Calculated properties

Q: What does r²SCAN+rVV10+SOC give for LaSeCl (Pmmn)?
A: The electron effective mass is 1.59 m₀.

Task: estimate the DFT-HSE06 result for Pd (Fm3̄m) (+1.6% biaxial strain in the (110) plane).
Answer: mean density of states in a window of roughly ±0.2 eV centred on EF 1.444 states/eV per atom, average electron speed at the Fermi level 3.899 10⁵ m/s, strain energy 3.600 meV per atom and average of the two in-plane principal stresses (tension taken as positive) 2.433 GPa

Q: What does WC give for AlGa₂Ti (I4/mmm)?
A: The mean density of states in a window of roughly ±0.2 eV centred on EF is 0.409 states/eV per atom and the average electron speed at the Fermi level is 4.879 10⁵ m/s.

Q: What does DFT-HSE06 give for B₃CSc₂ (Imm2)?
A: The computed VBM–CBM gap is 0.0 eV.

In the lab, unstrained LaO4Ta (monoclinic P21/c) shows an electronic permittivity of 4.63 (ceramic, 300 K, infrared reflectivity fit).
Q: What does DFT-r2SCAN give for LaO₄Ta (Cmc2₁) (-2.4% biaxial strain in the (010) plane)?
A: The lowest zone-center optical phonon frequency (negative if imaginary) is 63.83 cm^-1, the average electronic part of the relative permittivity is 4.679 and the n_avg (long-wavelength limit, mean over directions) is 2.163.

Task: estimate the DFT (LDA) result for Al₅InN₆ (P3m1) (remark: doubtful: it includes the strain energy of another functional's geometry).
Answer: ΔEf -1.4 eV atom⁻¹

Q: What does DFT-PBEsol give for CNV₂ (P3m1) (on the lattice of Ta2CN)?
A: The mean density of states in a window of roughly ±0.2 eV centred on EF is 1.034 states/eV per atom, the average electron speed at the Fermi level is 1.863 10⁵ m/s, the near-EF spin polarization is 3.33 % and the highest spin moment of any atom is 1.040 μB.

Task: estimate the PET-OMAD-S (machine-learned potential) result for ordered Sn₀.₆Si₀.₃Ge₀.₁ (R3m).
Answer: lowest zone-center optical phonon frequency (negative if imaginary) 25.41 cm^-1